Computed values

Formula  Symmetry  Case  measured  Functional  Remark  Result
La3S4  No. 166  -  -  DFT-HSE06  -  density of states within about 0.2 eV of the Fermi level 0.255 states/eV per atom
NaCl-type yttrium monoselenide  -  -  -  AM05  -  density of states within about 0.2 eV of the Fermi level 0.511 states/eV per atom; mean Fermi velocity 8.229 10⁵ m/s
ZrPd2NiGe2  No. 115  -  -  AM05  -  density of states within about 0.2 eV of the Fermi level 0.792 states/eV per atom
CrB-type yttrium monosilicide  -  shear strain of +0.75% between the [001] and [010] directions  -  AM05  -  density of states within about 0.2 eV of the Fermi level 0.543 states/eV per atom; mean Fermi velocity 4.258 10⁵ m/s
CoNi5Si3  No. 119  -  -  DFT (LDA)  -  density of states within about 0.2 eV of the Fermi level 0.446 states/eV per atom
Ti2Cu3  No. 139  shear strain of +2.25% between the [001] and [100] directions  -  HISS  -  density of states within about 0.2 eV of the Fermi level 0.374 states/eV per atom; spin polarisation near the Fermi level -10.15 %; largest spin moment on one atom 0.795 μB
Ni3GeTe4  No. 121  -  -  DFT-PBEsol  -  density of states within about 0.2 eV of the Fermi level 0.658 states/eV per atom
Ir8Si  I4/mmm  on the lattice of Ni8Si  -  DFT-r2SCAN  -  density of states within about 0.2 eV of the Fermi level 0.721 states/eV per atom; shear modulus (Hill average) 407.8 GPa; Young's modulus (Hill average) 1101 GPa; elastic constant C11 1928 GPa; elastic constant C12 697.5 GPa; elastic constant C13 1028 GPa
Mn3N  No. 182  (10-10) in-plane biaxial strain of +0.8%  -  DFT-PBEsol  -  density of states within about 0.2 eV of the Fermi level 1.265 states/eV per atom; spin polarisation near the Fermi level 19.14 %; largest spin moment on one atom 1.097 μB; energy relative to the unstrained cell 1.327 meV/atom; mean in-plane stress, positive in tension 2.890 GPa
HfMnCoRh  No. 216  -  -  DFT-PBEsol  -  density of states within about 0.2 eV of the Fermi level 0.533 states/eV per atom; mean Fermi velocity 3.121 10⁵ m/s; spin polarisation near the Fermi level 8.71 %; largest spin moment on one atom 3.427 μB
ZrW2TiC4  No. 12  -  -  DFT-r2SCAN  -  density of states within about 0.2 eV of the Fermi level 0.298 states/eV per atom
MnGa4  No. 229  shear strain of +4.5% between the [110] and [001] directions  unstrained MnGa4 (cubic PtHg4 type, Im-3m): ordered moment = 0.8 μB (for Mn, 1.5 K, neutron powder diffraction)  r2SCAN+rVV10  not the ground state  density of states within about 0.2 eV of the Fermi level 0.281 states/eV per atom; spin polarisation near the Fermi level 67.09 %; largest spin moment on one atom 1.114 μB; energy relative to the unstrained cell 7.923 meV/atom; shear stress 3.374 GPa
Fe3Si2  R-3m  -0.75% biaxial strain in the (0001) plane  -  DFT-r2SCAN  -  density of states within about 0.2 eV of the Fermi level 0.458 states/eV per atom; spin polarisation near the Fermi level -14.53 %; largest spin moment on one atom 2.213 μB
Ti2NiPt  No. 25  under 2 GPa pressure  -  SOGGA11  -  density of states within about 0.2 eV of the Fermi level 1.127 states/eV per atom; mean Fermi velocity 2.612 10⁵ m/s
tungsten  No. 223  +2% uniaxial deformation along [111], cell otherwise fixed  -  OFR2  doubtful: the average over energy may be far from the value at the Fermi level itself, and can even change the other way  density of states within about 0.2 eV of the Fermi level 0.355 states/eV per atom
HfFeAl5  No. 123  under 5 GPa pressure  -  DFT-PBEsol  -  density of states within about 0.2 eV of the Fermi level 0.377 states/eV per atom